Ti2CoAl5 [C2/m] / r²SCAN / a-axis lattice constant 9.529 Å / cell parameter along the b axis 5.596 Å / lattice constant c 5.468 Å / crystallographic density D_x 4.027 g cm⁻³ / nearest-neighbor distance averaged over all atoms 2.734 Å / lattice parameter β (conventional cell) 125.0 deg
Ca3Ga4Si2 [C2/m], +1% uniaxial strain along [100] / r²SCAN / a-axis lattice constant 11.52 Å / cell parameter along the b axis 4.146 Å / lattice constant c 8.403 Å / crystallographic density D_x 3.802 g cm⁻³ / nearest-neighbor distance averaged over all atoms 2.659 Å / minimum first-shell coordination distance d_min of Ga 2.392 Å
CuPtNi2Al2 [Amm2], +1.6% uniaxial strain along [001] / r²SCAN / a-axis lattice constant 3.580 Å / cell parameter along the b axis 3.720 Å / lattice constant c 11.28 Å / crystallographic density D_x 9.507 g cm⁻³ / nearest-neighbor distance averaged over all atoms 2.538 Å / minimum first-shell coordination distance d_min of Cu 2.557 Å
CoB2O4 [C2/c], spins parallel / PBEsol / a-axis lattice constant 9.355 Å / cell parameter along the b axis 5.476 Å / lattice constant c 4.384 Å / crystallographic density D_x 4.485 g cm⁻³ / nearest-neighbor distance averaged over all atoms 1.543 Å [expt.: CoB2O4 (C2/c): a = 9.346, b = 5.62, c = 4.433 Å (on the paper's own axes)]
In6S7 [P21/m] / r²SCAN / a-axis lattice constant 9.170 Å / cell parameter along the b axis 3.909 Å / lattice constant c 17.37 Å / crystallographic density D_x 4.979 g cm⁻³ / nearest-neighbor distance averaged over all atoms 2.606 Å / lattice parameter β (conventional cell) 101.9 deg [expt.: a = 9.088 Å (on the paper's own axes)]
Ti2ZrMoS8 [P2/m], -2.25% uniaxial strain along [100] / rVV10 / a-axis lattice constant 5.894 Å / cell parameter along the b axis 3.477 Å / lattice constant c 11.62 Å / crystallographic density D_x 3.759 g cm⁻³ / nearest-neighbor distance averaged over all atoms 2.457 Å / minimum first-shell coordination distance d_min of S 2.437 Å
PbZrO3 [Amm2] / HSE06 / a-axis lattice constant 4.129 Å / cell parameter along the b axis 5.877 Å / lattice constant c 6.014 Å / crystallographic density D_x 7.885 g cm⁻³ / nearest-neighbor distance averaged over all atoms 2.090 Å / minimum first-shell coordination distance d_min of Pb 2.331 Å [expt.: a = 4.134, b = 5.89, c = 5.897 Å (diffraction, on the paper's own axes); PbZrO3 (Pbam): density = 8.3 g/cm³]
Ag3InGa2Se6 [C2/m], +4.5% uniaxial strain along [100] / r²SCAN / a-axis lattice constant 6.953 Å / crystallographic density D_x 6.739 g cm⁻³
Ruddlesden–Popper K2NiF4 / r²SCAN (remark: not the ground state) / a-axis lattice constant 4.005 Å / lattice constant c 13.02 Å / crystallographic density D_x 3.385 g cm⁻³ / nearest-neighbor distance averaged over all atoms 2.179 Å [expt.: a = 4.008, c = 13.064 Å (powder, 298 K, X-ray diffraction)]
Ta5Al [C2/m], at 3 GPa / r²SCAN / a-axis lattice constant 10.29 Å / cell parameter along the b axis 3.466 Å / lattice constant c 6.152 Å / crystallographic density D_x 14.75 g cm⁻³ / nearest-neighbor distance averaged over all atoms 2.825 Å / minimum first-shell coordination distance d_min of Al 2.821 Å
Ba2SnTeS6 [Pmn21] / r²SCAN / a-axis lattice constant 7.017 Å / cell parameter along the b axis 6.601 Å / lattice constant c 11.58 Å / crystallographic density D_x 4.416 g cm⁻³ / nearest-neighbor distance averaged over all atoms 2.641 Å
Ti2Sn [P63/mmc], -1.5% uniaxial strain along [11-20] / r²SCAN / a-axis lattice constant 4.737 Å / lattice constant c 5.630 Å / crystallographic density D_x 6.582 g cm⁻³ / nearest-neighbor distance averaged over all atoms 2.749 Å / minimum first-shell coordination distance d_min of Sn 2.716 Å / longest Sn bond length in the first coordination shell 3.091 Å [expt.: unstrained Ti2Sn (Ni2In type, P63/mmc): a = 4.653, c = 5.7 Å]
TiSe2 [P63mc], -1.6% biaxial strain in the (0001) plane / r2SCAN+D3(BJ) / a-axis lattice constant 3.480 Å / lattice constant c 12.40 Å / crystallographic density D_x 5.257 g cm⁻³ / nearest-neighbor distance averaged over all atoms 2.534 Å / minimum first-shell coordination distance d_min of Ti 2.532 Å / longest Ti bond length in the first coordination shell 2.538 Å [expt.: unstrained TiSe2 (hexagonal, P-3m1): density = 5.26 g/cm³]
Sn4Si7C [Pm], +1% biaxial strain in the (010) plane / r²SCAN / a-axis lattice constant 7.040 Å / cell parameter along the b axis 3.951 Å / lattice constant c 9.798 Å / crystallographic density D_x 4.165 g cm⁻³ / nearest-neighbor distance averaged over all atoms 2.332 Å / minimum first-shell coordination distance d_min of C 1.930 Å
Ba2RuPbS6 [P4/mmm], at 3 GPa / r²SCAN / a-axis lattice constant 4.937 Å / lattice constant c 9.902 Å / crystallographic density D_x 5.334 g cm⁻³ / nearest-neighbor distance averaged over all atoms 2.602 Å / minimum first-shell coordination distance d_min of Ru 2.284 Å / longest Ru bond length in the first coordination shell 2.468 Å
C5H12N2S [P21/c] / r2SCAN+D3(BJ) / a-axis lattice constant 8.873 Å / cell parameter along the b axis 9.731 Å / crystallographic density D_x 1.254 g cm⁻³ / nearest-neighbor distance averaged over all atoms 1.120 Å / lattice parameter β (conventional cell) 94.96 deg / minimum first-shell coordination distance d_min of N 1.021 Å
Rh2NiCuAl4 [Amm2], at 10 GPa / r²SCAN / a-axis lattice constant 4.139 Å / cell parameter along the b axis 5.650 Å / lattice constant c 8.364 Å / crystallographic density D_x 7.402 g cm⁻³ / nearest-neighbor distance averaged over all atoms 2.489 Å / minimum first-shell coordination distance d_min of Cu 2.488 Å
Ba3Au2Zn2P4 [P-3m1], -2% biaxial strain in the (0001) plane / r²SCAN / a-axis lattice constant 4.233 Å / lattice constant c 16.82 Å / crystallographic density D_x 6.747 g cm⁻³ / nearest-neighbor distance averaged over all atoms 2.685 Å / minimum first-shell coordination distance d_min of Ba 3.223 Å / longest Ba bond length in the first coordination shell 3.679 Å
Pb3CdSSe3 [Cm] / HSE06 / a-axis lattice constant 14.04 Å / cell parameter along the b axis 4.256 Å / lattice constant c 7.379 Å / crystallographic density D_x 7.690 g cm⁻³ / nearest-neighbor distance averaged over all atoms 2.885 Å / lattice parameter β (conventional cell) 100.6 deg
cubic ScN / r²SCAN / a-axis lattice constant 4.510 Å / crystallographic density D_x 4.270 g cm⁻³ / nearest-neighbor distance averaged over all atoms 2.255 Å / minimum first-shell coordination distance d_min of N 2.255 Å / longest N bond length in the first coordination shell 2.255 Å [expt.: a = 4.51 Å (rock-salt), density = 4.21 g/cm³ (cubic, theoretical density)]
In2AlGaS4 [C2] / PBEsol / a-axis lattice constant 9.805 Å / cell parameter along the b axis 7.999 Å / lattice constant c 5.926 Å / crystallographic density D_x 4.066 g cm⁻³ / nearest-neighbor distance averaged over all atoms 2.442 Å / lattice parameter β (conventional cell) 127.0 deg
Sc4RuCo [I422], at 8 GPa / r²SCAN / a-axis lattice constant 6.164 Å / lattice constant c 5.627 Å / crystallographic density D_x 5.279 g cm⁻³ / nearest-neighbor distance averaged over all atoms 2.672 Å / minimum first-shell coordination distance d_min of Sc 2.672 Å / longest Sc bond length in the first coordination shell 2.672 Å
URhAl [P-62m] / PBEsol / a-axis lattice constant 6.709 Å / lattice constant c 4.135 Å / crystallographic density D_x 11.37 g cm⁻³ / nearest-neighbor distance averaged over all atoms 2.694 Å / minimum first-shell coordination distance d_min of Al 2.600 Å / longest Al bond length in the first coordination shell 3.232 Å [expt.: a = 6.965 Å]
MgCd3Se2Te2 [Cmm2] / r²SCAN / a-axis lattice constant 8.933 Å / cell parameter along the b axis 8.940 Å / lattice constant c 6.290 Å / crystallographic density D_x 5.122 g cm⁻³ / nearest-neighbor distance averaged over all atoms 2.676 Å
SrO [P63/mmc] / HSE06 / a-axis lattice constant 3.553 Å / lattice constant c 6.207 Å / crystallographic density D_x 5.072 g cm⁻³ / nearest-neighbor distance averaged over all atoms 2.572 Å / minimum first-shell coordination distance d_min of Sr 2.572 Å / longest Sr bond length in the first coordination shell 2.572 Å [expt.: SrO (rock salt, Fm-3m): density = 4.99 g/cm³ (300 K, X-ray density)]
stannite Cu2CdSnSe4 [I-42m] / r²SCAN / a-axis lattice constant 5.856 Å / lattice constant c 11.47 Å / crystallographic density D_x 5.691 g cm⁻³ / nearest-neighbor distance averaged over all atoms 2.473 Å / minimum first-shell coordination distance d_min of Sn 2.584 Å / longest Sn bond length in the first coordination shell 2.584 Å [expt.: a = 5.826 Å (tetragonal), density = 5.77 g/cm³ (tetragonal)]
Mn2IrCo2CuAl2 [P-4m2], P-4m2 order with 100% unlike pairs / PBEsol / a-axis lattice constant 4.118 Å / lattice constant c 5.719 Å / crystallographic density D_x 9.200 g cm⁻³ / nearest-neighbor distance averaged over all atoms 2.496 Å
CSi7 [P-4m2], +1.5% uniaxial strain along [110] / r²SCAN / a-axis lattice constant 3.670 Å / lattice constant c 10.39 Å / crystallographic density D_x 2.477 g cm⁻³ / nearest-neighbor distance averaged over all atoms 2.223 Å / minimum first-shell coordination distance d_min of C 2.083 Å / longest C bond length in the first coordination shell 2.083 Å
Zn2SiO4 [I-42d], at 2.5 GPa / HSE06 / a-axis lattice constant 7.009 Å / lattice constant c 6.447 Å / crystallographic density D_x 4.674 g cm⁻³ / nearest-neighbor distance averaged over all atoms 1.727 Å / minimum first-shell coordination distance d_min of Zn 1.963 Å / longest Zn bond length in the first coordination shell 1.966 Å [expt.: Zn2SiO4 (I-42d) at ambient pressure: a = 7.007, c = 6.464 Å (diffraction structure refinement); Zn2SiO4 (willemite, R-3) at ambient pressure: density = 4 g/cm³]
Ba3Ge2Si2 [Immm], at 4.5 GPa / r²SCAN / a-axis lattice constant 4.051 Å / cell parameter along the b axis 4.947 Å / lattice constant c 18.74 Å / crystallographic density D_x 5.425 g cm⁻³ / nearest-neighbor distance averaged over all atoms 2.809 Å / minimum first-shell coordination distance d_min of Si 2.363 Å
Cd4Hg2SeTe5 [Cm] / HSE06 / a-axis lattice constant 17.01 Å / cell parameter along the b axis 4.592 Å / lattice constant c 10.94 Å / crystallographic density D_x 6.325 g cm⁻³ / nearest-neighbor distance averaged over all atoms 2.784 Å / lattice parameter β (conventional cell) 105.6 deg
FePtF6 [P-31c], spins alternating (0001) planes / PBEsol / a-axis lattice constant 4.945 Å / lattice constant c 9.280 Å / crystallographic density D_x 6.167 g cm⁻³ / nearest-neighbor distance averaged over all atoms 1.970 Å